compound; symmetry; case; measured; theory; remark; result
ordered W0.25Mo0.75C; P-6m2, #187; -; -; DFT-HSE06; -; calculated VBM–CBM gap 0.00 eV
MoIr2; Cmcm; -; -; optB88-vdW; -; volume 14.9 A^3/atom
ordered Na0.8K0.2I; Immm, #71; -; -; PET-OMat-S (machine-learned potential); -; ΔH_f -1.41 eV/atom
Hf2KN3; P-3m1, #164; -; -; PET-OMat-S (machine-learned potential); -; "C44 45.27 GPa; VRH Poisson's ratio 0.255; aggregate compressional wave velocity V_P 5.207 km s⁻¹; polycrystalline shear wave velocity 2.988 km s⁻¹; elastic Debye temperature θ_D 409.7 K"
La2MgO6Zr; C2/m, #12; -; -; MACE-MPA-0 (machine-learned potential); -; "G_VRH 61.89 GPa; VRH-averaged elastic modulus E 159.8 GPa; VRH Poisson's ratio 0.291; aggregate compressional wave velocity V_P 5.935 km s⁻¹; polycrystalline shear wave velocity 3.224 km s⁻¹; elastic Debye temperature θ_D 448.1 K"
La2Ni3Ga; P-6m2; -; -; DFT-r2SCAN; -; "phonon resistivity ρ_ph perpendicular to c at T = 300 K 48.42 μΩ cm; ρ_c (phonon-limited, 300 K) 73.83 μΩ cm; EPC constant λ 0.536; conduction-electron mean free path at 300 K 4.219 nm"
InPd3Sr2; R-3m, #166; -; -; MACE-MPA-0 (machine-learned potential); -; "C44 18.09 GPa; VRH Poisson's ratio 0.316; aggregate compressional wave velocity V_P 3.477 km s⁻¹; polycrystalline shear wave velocity 1.803 km s⁻¹; elastic Debye temperature θ_D 212.7 K"
wurtzite beryllium oxide; -; biaxially strained by +2% in the (10-10) plane; unstrained BeO (P63mc): volume 6.90 Å³/atom (diffraction); WC; -; volume 7.1 A^3/atom
RbAg3Te2; P-3m1; -; RbAg3Te2 (C2/m): volume 28.47 Å³/atom (diffraction); rMS-RPBEl; -; volume 41.0 A^3/atom
lanthanum(III) telluride; R-3c, #167; -; -; DFT-PBEsol; without LO-TO splitting; highest-frequency Γ mode without LO–TO splitting 137 1/cm
KSrP; F-43m; -; -; PET-OMat-S (machine-learned potential); -; "aggregate compressional wave velocity V_P 4.161 km s⁻¹; polycrystalline shear wave velocity 2.130 km s⁻¹; elastic Debye temperature θ_D 218.7 K"
LaLu3N2Se2F2; Cm; -0.5% biaxial strain in the (010) plane; -; WC; -; calculated min. direct gap 1.835 eV
hexagonal lanthanum oxide; P-3m1, #164; (10-10) in-plane biaxial strain of +2.4%, no out-of-plane cell relaxation; -; DFT-r2SCAN; -; "energy difference ΔE with respect to the unstrained lattice 13.66 meV/atom; mean biaxial stress (tension positive) 5.546 GPa"
Cs2K3RbS2Se3Te; P1, #1; -; -; DFT (LDA); -; calculated VBM–CBM gap 0.66 eV
KLaO6Ti2; Imm2, #44; -; -; DFT-PBEsol; -; ΔH_f -3.11 eV/atom
AsN3Nb3Ta; Pmm2, #25; -; -; rev-vdW-DF2; doubtful: it includes the strain energy of another functional's geometry; ΔH_f -0.90 eV/atom